First-principles data

[DFT-PBEsol] Mg4AgPd3Sb4 (P-43m): incompressibility = 83 GPa
[DFT-PBEsol] CsAu (caesium auride) (Pm-3m, no. 221), (001) plane strained biaxially by -1%: longitudinal sound speed in the polycrystalline material = 1.885 km s⁻¹, isotropic aggregate V_S = 1.045 km s⁻¹, Debye temperature from elastic wave velocities = 105.6 K [observed: unstrained CsAu (CsCl type, Pm-3m): Debye temperature 72 K (4.2 K, from recoil-free fraction relative to metallic Au, at 1 bar, 197Au Mössbauer spectroscopy)]
[DFT-r2SCAN] VZrC2 (R-3m): V/N = 10.9 Å3/atom
[DFT-PBEsol] rock salt scandium mononitride (Fm-3m, no. 225): V/N = 11.1 Å3/atom [observed: volume 10.94 Å³/atom (diffraction)]
[DFT-PBEsol] AlB2-type zirconium boride (P6/mmm, no. 191): DOS near E_F (about ±0.2 eV) = 0.102 states/eV per atom, orientationally averaged unscreened plasma frequency = 4.433 eV, in-plane Drude plasma frequency = 4.509 eV, free-carrier plasma energy in the c direction = 4.278 eV, mean ρ_0 × λ over crystal directions = 22.97 10⁻¹⁶ Ω m², (ρλ)_ab = 22.12 10⁻¹⁶ Ω m²
[DFT-r2SCAN] GaB2N2P (P3m1, no. 156): theoretical smallest valence-to-conduction band gap at the same k-point = 1.463 eV
[DFT-PBEsol] fluorite-type Ga2Au, (001) plane strained biaxially by +3% (remark: doubtful): ΔE vs. the undeformed cell = 9.050 meV atom⁻¹
[r²SCAN+rVV10] sodium indium sulfide (NaInS2) (R-3m, no. 166): V/N = 20.6 Å3/atom [observed: volume 20.76 Å³/atom (diffraction)]